compound  symmetry  system  functional  calculated band gap [eV]  experiment
orthorhombic ordered In0.5Al0.5P0.5As0.5  Pmm2  -  revPBE  1.21  -
trigonal Ba3P6N8O6  P-3  +1.5% shear strain between [1-100] and [11-20]  DFT (PBE)  4.58  -
orthorhombic Pb3F5I  Cmc21  +1.2% shear strain between [010] and [100]  HSE06@PBE  3.89  -
monoclinic AgCu5Sn2  Pm  +2% biaxial strain in the (100) plane  optB88-vdW  0.00  -
hexagonal ordered W0.25Mo0.75Te2  P-6m2  -2.4% biaxial strain in the (0001) plane  rev-vdW-DF2  0.62  -
monoclinic ordered Sn0.25Si0.25Ge0.5  Pm  +1.5% shear strain between [001] and [010]  DFT (PBE)  0.00  -
hexagonal KHgSb  P63/mmc  -  WC  0.00  band gap 0.2 eV (roughly, an indirect gap, at 10 K, by angle-resolved photoemission, on a single crystal)
trigonal B3PAsSb  P3m1  -  GW (G0W0@PBE)  1.03  -
trigonal Ge2SbAlTe5  P3m1  at 1.5 GPa  LDA (VWN)  0.00  -
CrPCl  -  sheet  HSEsol  1.67  -
rhombohedral Ta5Al2C3  R-3m  at 4 GPa  DFT (PBE)  0.00  -
CuPt-ordered Ga0.5Al0.5As  R3m  -  revPBE  0.92  -
tetragonal ordered SnTe0.5S0.5  P4/mmm  -  TPSS  0.00  -
hexagonal MoP  P63/mmc  started as wurtzite  DFT (PBEsol)  0.00  MoP (P-6m2): band gap 0 eV (a metal, no gap)
AlB3N4  Imm2  -  PBE+D3(BJ)  2.26  -
InTe  I4/mcm  -  DFT (PBEsol)  0.00  band gap 0.22 eV (polycrystal, optical absorption)